DFT results

When Au₃Cu₂BiIn₂Sn in P3m1 is calculated with PBE+D3(BJ), the volume is 21.9 Å3/atom.
When ordered CdS₀.₅Se₀.₅ in Pmn2₁ is calculated with PBEsol, the volume is 26.5 Å3/atom.
We ran PBE on AlIn₃B₂P₂As₄ in C2 and found that its volume is 21.7 Å3/atom.
When W₂MoSi₆ in Fmmm is calculated with PBEsol, the volume is 13.3 Å3/atom.
We ran PBEsol on ordered Sn₀.₅Ge₀.₅O₂ in P2₁/c and found that its volume is 10.7 Å3/atom.
We ran PET-MAD-S 1.6 (machine-learned potential) on CsKH₂F₄ in I422 and found that its volume is 16.2 Å3/atom.
We ran PBEsol on In2GaNSb2 in I-4m2 and found that its volume is 25.2 Å3/atom.
We ran MACE-MPA-0 (machine-learned potential) on RuCoNi in P3m1 and found that its volume is 12.2 Å3/atom.
We ran GFN1-xTB (tight binding) on CuAg₃Br₄ in P-43m and found that its volume is 29.6 Å3/atom.
We ran PET-MAD-S 1.6 (machine-learned potential) on AlIn₅P₂As₃Sb in Cm and found that its volume is 27.4 Å3/atom.
When monoclinic GaTe in C2/m is calculated with PBE+D3(BJ), the volume is 29.6 Å3/atom. Experiment gives GaTe (C2/m) a volume of 29.94 Å³/atom (diffraction).
When CoNi₃O₆ in R3 is calculated with PBE, the volume is 9.1 Å3/atom.
We ran MACE-MPA-0 (machine-learned potential) on PtPdNi₂SiGe₃ in Pm and found that its volume is 14.8 Å3/atom.
When TiSi3O8 in P3m1 is calculated with r2SCAN, the volume is 18.6 Å3/atom.
We ran r2SCAN on Hf₂AlRu₃ in P-3m1 and found that its volume is 15.6 Å3/atom.
When Cd2ZnTe3 in P3m1 is calculated with MACE-MPA-0 (machine-learned potential), the volume is 34.4 Å3/atom.
When zinc-blende GaAs in F-43m is calculated with r2SCAN+D3(BJ), the volume is 22.6 Å3/atom. In experiments on GaAs (F-43m), the volume is 22.59 Å³/atom (diffraction).
We ran PET-MAD-S 1.6 (machine-learned potential) on Cs₂S₃ in Cmc2₁ and found that its volume is 34.8 Å3/atom. Experimentally, it has a volume of 34.21 Å³/atom (diffraction).
We ran r2SCAN on YScTaNbO₈ in P2 and found that its volume is 12.2 Å3/atom.
When ordered Mg₀.₅Zn₀.₅O in P4/mmm is calculated with PBEsol, the volume is 9.5 Å3/atom.
When ScTaGa2As2 in F222 is calculated with PET-MAD-S 1.6 (machine-learned potential), the volume is 17.1 Å3/atom.
When BaSrCaReS₆ in I-4 is calculated with PBE, the volume is 24.6 Å3/atom.
We ran r2SCAN+D3(BJ) on ZrSn₃Se₂S₆ in C2/m and found that its volume is 23.8 Å3/atom.
We ran r2SCAN on HfSiSe in P4/nmm and found that its volume is 18.0 Å3/atom. Experimentally, HfSiSe (P4/nmm) has a volume of 18.27 Å³/atom (diffraction).
When ordered AlP₀.₇₅As₀.₂₅ in R3m is calculated with GFN1-xTB (tight binding), the volume is 21.4 Å3/atom.
When K₂Ag₂TiTe₄ in P4₂/mcm is calculated with PBEsol, the volume is 31.6 Å3/atom.
When ordered AlP₀.₅As₀.₅ in P3m1 is calculated with PBE, the volume is 22.2 Å3/atom.
When NiCu in C2/m is calculated with LDA, the volume is 10.4 Å3/atom.
When CdMnTe₂ in P-3m1 is calculated with LDA, the volume is 23.9 Å3/atom.
We ran PBEsol on YScAlN₃ in P3m1 and found that its volume is 11.2 Å3/atom.
When LiBiO₃ in R-3 is calculated with SevenNet-l3i5 (machine-learned potential), the volume is 13.1 Å3/atom.
We ran PET-OMat-S (machine-learned potential) on Co4SiGe in Pmc21 and found that its volume is 11.1 Å3/atom.